First-principles data

VMnF$_6$ in R$\bar{3}$ was studied in DFT (PBEsol) (remark: not the ground state), where its transverse speed of sound in a polycrystal equals 2.442 km/s and its elastic Debye temperature equals 328.4 K. Within OFR2, Pt$_5$Au in P4/mmm is found to have a density of states within about 0.2 eV of the Fermi level of 1.433 states/eV per atom. GaAl3N3Bi in P3m1 was studied in rVV10 (remark: without LO-TO splitting), where its highest zone-center phonon frequency equals 722 cm⁻¹. scheelite-type calcium molybdate was studied in PBE0, where its theoretical band gap equals 5.62 eV. When CaMoO4 (I41/a) is measured, the band gap is 4.76 eV (single crystal, optical absorption edge). Within DFT-LDA, rock-salt magnesium telluride is found to have a volume of 24.9 Å³ per atom. Experiment gives MgTe (P63mc) a volume of 32.42 Å³/atom (diffraction). Within vdW-DF-cx, CZTS in I$\bar{4}$ (-3% uniaxial strain parallel to [001]) is found to have a volume of 20.0 Å³ per atom. As measured, unstrained Cu2ZnSnS4 (I-4) has a volume of 20.02 Å³/atom (293 K, diffraction). ordered PbS$_{0.5}$Se$_{0.5}$ in C2/m was studied in r2SCAN meta-GGA, where its lowest optical phonon at the zone centre (negative if imaginary) equals 19.73 cm⁻¹. Within DFT-LDA, cadmium cyanamide in R$\bar{3}$m is found to have a theoretical band gap of 2.13 eV.